Calculations on rhombohedral O$_3$RuTl (R-3) with DFT-HSE06 yield a maximum on-site magnetic moment of 1.52 μB and a magnetisation μ$_{0M}$ of 0.00 T.
With DFT-r2SCAN, we obtain for Mn3IrSi (P213) (remark: the magnetic order is undecided) a maximum on-site magnetic moment of 3.78 μB, a magnetisation μ$_{0M}$ of 0.57 T, a modulus of the electron spin polarization P(E$_F$) of 27 % and an energy of the lowest non-ferromagnetic order relative to the ferromagnetic state of -82 meV per magnetic atom. In experiments on Mn3IrSi (P213), the ordered moment is 2.97 μB (for Mn, 10 K, neutron powder diffraction).
Calculations on tetragonal CuMn$_3$Po$_4$ (P4/nmm) with DFT-r2SCAN yield a maximum on-site magnetic moment of 4.26 μB, a magnetisation μ$_{0M}$ of 0.00 T, a modulus of the electron spin polarization P(E$_F$) of 0.00 % and an energy of the lowest non-ferromagnetic order relative to the ferromagnetic state of -321 meV per magnetic atom.
With r2SCAN+rVV10, we obtain for trigonal MnTaTe$_2$ (P3m1) (remark: the magnetic order is undecided) a maximum on-site magnetic moment of 2.82 μB, a magnetisation μ$_{0M}$ of 0.22 T, a modulus of the electron spin polarization P(E$_F$) of 70 % and an energy of the lowest non-ferromagnetic order relative to the ferromagnetic state of 0.0 meV per magnetic atom.
Calculations on Ag4MnO3S (P1) with r2SCAN+rVV10 (remark: the magnetic order is undecided) yield a maximum on-site magnetic moment of 4.23 μB, a magnetisation μ$_{0M}$ of 0.00 T, a modulus of the electron spin polarization P(E$_F$) of 0.00 % and an energy of the lowest non-ferromagnetic order relative to the ferromagnetic state of -24 meV per magnetic atom.
Calculations on brezinaite (Cr$_3$S$_4$) (C2/m) with DFT-r2SCAN yield a maximum on-site magnetic moment of 3.19 μB, a magnetisation μ$_{0M}$ of 0.00 T and an energy of the lowest non-ferromagnetic order relative to the ferromagnetic state of -11 meV per magnetic atom. Experimentally, it has an ordered moment of 2.3 μB (monoclinic, for Cr, neutron diffraction).
Calculations on cubic MgMn$_3$Ni$_4$Sb$_4$ (P-43m) with DFT-r2SCAN yield a maximum on-site magnetic moment of 3.91 μB, a magnetisation μ$_{0M}$ of 0.67 T, a modulus of the electron spin polarization P(E$_F$) of 38 % and an energy of the lowest non-ferromagnetic order relative to the ferromagnetic state of 82 meV per magnetic atom.
With DFT-r2SCAN, we obtain for monoclinic OSrTi (C2/m) a maximum on-site magnetic moment of 0.39 μB, a magnetisation μ$_{0M}$ of 0.02 T and a modulus of the electron spin polarization P(E$_F$) of 0.00 %.
Calculations on CrMnAsF (Pmmn) with r2SCAN+rVV10 yield a maximum on-site magnetic moment of 4.08 μB, a magnetisation μ$_{0M}$ of 0.00 T, a modulus of the electron spin polarization P(E$_F$) of 0.00 % and an energy of the lowest non-ferromagnetic order relative to the ferromagnetic state of -104 meV per magnetic atom.
Calculations on hexagonal Co$_3$Ge (P6$_3$/mmc) with DFT-r2SCAN (remark: the magnetic order is undecided) yield a maximum on-site magnetic moment of 1.56 μB, a magnetisation μ$_{0M}$ of 1.13 T, a modulus of the electron spin polarization P(E$_F$) of 52 % and an energy of the lowest non-ferromagnetic order relative to the ferromagnetic state of 1 meV per magnetic atom.
Calculations on tetragonal Fe$_3$GaLi$_4$Mn$_8$O$_{16}$ (P-4m2) with r2SCAN+U yield a maximum on-site magnetic moment of 3.98 μB, a magnetisation μ$_{0M}$ of 0.75 T and an energy of the lowest non-ferromagnetic order relative to the ferromagnetic state of -197 meV per magnetic atom.
Calculations on monoclinic Co$_2$Se$_5$Y$_2$ (C2/m) with r2SCAN+rVV10 yield a maximum on-site magnetic moment of 2.29 μB, a magnetisation μ$_{0M}$ of 0.00 T and an energy of the lowest non-ferromagnetic order relative to the ferromagnetic state of -117 meV per magnetic atom.